Simulation summary

formula	symmetry	case	theory	remark	result	experimental value
AgIn$_2$Au$_3$	C2/m, #12	-	r²SCAN	doubtful: two programs disagree under PBEsol	a 9.528 angstrom; cell parameter along the b axis 5.221 angstrom; c 5.677 angstrom; mean NN distance 2.780 angstrom; shortest Au–X distance (X in the first shell) 2.757 angstrom; maximum first-shell bond length around gold 3.477 angstrom	-
ZrHfN	Pm, #6	(001) plane strained biaxially by +1.5%	PET-OMat-S (machine-learned potential)	-	E(ε) − E(0) 6.109 meV/atom; average in-plane stress (tensile positive) 3.638 GPa	-
ordered Sn$_{0.5}$Si$_{0.5}$O$_2$	Cmmm, #65	(001) plane strained biaxially by -0.5%	HSE06	-	calculated VBM–CBM gap 4.1 eV	-
CoNbB	P$\bar{6}$2m, #189	-	PET-OMat-S (machine-learned potential)	-	bulk modulus K 249 GPa	-
ordered W$_{0.75}$Mo$_{0.25}$O$_3$	Pmm2, #25	-	PBE	-	E$_f$ -2.1 eV/atom	-
ScBN$_2$	P3m1, #156	at the lattice parameters of AlBN$_2$	r2SCANh	-	calculated VBM–CBM gap 2.8 eV	-
L12 NiFe$_3$	-	+1% [001] uniaxial strain, lateral dimensions fixed	PBEsol	-	DOS within ~0.2 eV of E$_F$ 1.410 states/eV per atom; average v$_F$ 2.597 10⁵ m/s; spin polarization near E$_F$ 12.09 %; largest local spin magnetic moment μ$_{spin}$ 1.876 μ_B; E(ε) − E(0) 0.677 meV/atom; stress along the uniaxial loading direction (positive for tension) 2.340 GPa	-
AlGaO$_3$	Cm, #8	[100] axis strained uniaxially by +1.5%	PBE0@PBE	-	calculated lowest direct bandgap 5.537 eV	AlGaO3 (alloy, R-3c): band gap 6.45 eV (film, XPS energy-loss onset)
HfTi$_2$CN$_2$	P3m1, #156	-	PBE	-	E$_f$ -1.4 eV/atom	-
Hf3ZrS8	P2/m	-	LDA	-	calculated lowest direct bandgap 0.635 eV	-
SnO$_2$	P3$_2$21, #154	-	LDA+U	-	calculated lowest direct bandgap 1.107 eV	SnO2 (P42/mnm): band gap 3.6 eV (bulk)
ZrNbTi2Si4	Pmm2	-	PBEsol	-	DOS within ~0.2 eV of E$_F$ 0.553 states/eV per atom	-
HfSn3O8	P-42m	at 6 GPa	r²SCAN	-	average electron effective mass 0.27 m_e	-
RbFeBr4	P4/mmm	-	HSE06	-	largest local spin magnetic moment μ$_{spin}$ 3.893 μ_B	-
CrPCl	-	2D sheet, uniaxially strained in-plane by +1%, normal to a shortest lattice vector	PBEsol	doubtful	EA 5.4 eV	-
Hg2SSe	P3m1	-	PET-OMAD-S (machine-learned potential)	-	C44 11.59 GPa; Hill-averaged Poisson ratio 0.384; longitudinal wave velocity of the polycrystalline aggregate 3.012 km s⁻¹; polycrystalline transverse sound velocity 1.308 km s⁻¹; Debye temperature Θ$_D$ from the average sound velocity 146.6 K	-